* wolframite-type MnMoO4 (P2/c): r²SCAN, with HSE06's ε∞ ε(0) 17.5; vs experiment: MnMoO4 (C2/m): static permittivity 9.32 (polycrystal, 97% dense, microwave dielectric measurement)
* cubic lead fluoride: BLYP ε(0) 37.9; vs experiment: static permittivity 29.3 (cubic, temperature doubtful, printed as about 20 K)
* fluorite-type strontium chloride (Fm-3m): r2SCAN meta-GGA ε(0) 7.3; vs experiment: static permittivity 9.19 (298 K)
* wulfenite (lead molybdate): BLYP ε(0) 51.0; vs experiment: static permittivity 34 (in the basal plane, 297.5 K)
* chalcopyrite AgGaS2 (I-42d): r2SCAN meta-GGA ε(0) 9.0; vs experiment: static permittivity 8.41 (average over crystal directions)
* calcite CaCO3 (R-3c): HSE06 hybrid DFT ε(0) 7.8; vs experiment: static permittivity 8 (calcite)
* cubic sodium molybdate: B3LYP ε(0) 6.6; vs experiment: static permittivity 4.1 (ceramic, microwave, 13.394 GHz)
* delafossite copper aluminum oxide (R-3m): r²SCAN0 ε(0) 8.0; vs experiment: static permittivity 9.3 (single crystal, in the basal plane, infrared reflectance and fringe fit)